First-principles data

Crystal	Symmetry	System	Method	Remark	Result	experimental value
monoclinic Ga₂B₃N₃P₂	No. 8	P = 15 GPa	PET-MAD-S 1.6 (machine-learned potential)	-	volume 9.6 Å³ per atom	-
orthorhombic Pb₃SnTi₂O₉	No. 65	-	PBE+U	doubtful	hole mass (harmonic mean over directions) 0.496 m_e	-
Na2TiMoO6	P4/mmm	-	DFT-PBEsol	-	density of states within about 0.2 eV of the Fermi level 0.082 states/eV per atom	-
rhombohedral Ho₂Mn₁₅Ir₂	No. 166	-	DFT-PBE	-	formation energy -0.05 eV per atom	-
rhombohedral LiLa₂FeO₆	No. 148	(0001)-plane biaxial strain: +1.2%	DFT-HSE06	doubtful: the step to a band edge, which was taken from another method's bands, may not hold here	calculated band gap 2.53 eV	-
orthorhombic Hf₂SnGeO₈	No. 65	(010)-plane biaxial strain: +0.75%	DFT-PBEsol	-	calculated smallest direct gap 1.803 eV	-
orthorhombic TiMoC₂	No. 25	-	DFT-PBE	-	calculated band gap 0.00 eV	-
trigonal AgBaGaF₆	No. 149	-	PET-MAD-S 1.6 (machine-learned potential)	-	lowest optical phonon at the zone centre (negative if imaginary) -34.12 cm⁻¹	-
WZrS4	P1	-	HSEsol	-	calculated band gap 0.30 eV	-
HfTi6N7	C2/m	-	DFT-PBE	-	volume 9.9 Å³ per atom	-
spinel ZnCr₂O₄	-	-	DFT-PBE	not the ground state	magnetic moment 0.86 μB per atom	-
TiSeTe	-	sheet, on the lattice of HfSeTe	DFT (LDA)	-	density of states within about 0.2 eV of the Fermi level 0.252 states/eV per atom	-
orthorhombic BaNiSTe	No. 25	-	DFT-PBEsol	-	formation energy -1.03 eV per atom	-
cubic Sn₇Ge	No. 215	(110)-plane biaxial strain: -0.75%	DFT-r2SCAN	-	density of states within about 0.2 eV of the Fermi level 0.053 states/eV per atom	-
tetragonal Sn₃Ge	No. 115	(001)-plane biaxial strain: -0.8%	PW91	-	volume 33.2 Å³ per atom	-
cubic SrTiO₃	No. 221	-1% uniaxial strain parallel to [001]	PET-OMAD-S (machine-learned potential)	without LO-TO splitting	highest zone-center phonon 538 cm⁻¹	unstrained SrTiO3 (cubic perovskite, Pm-3m): highest zone-centre phonon 546 cm⁻¹ (earlier experimental reports)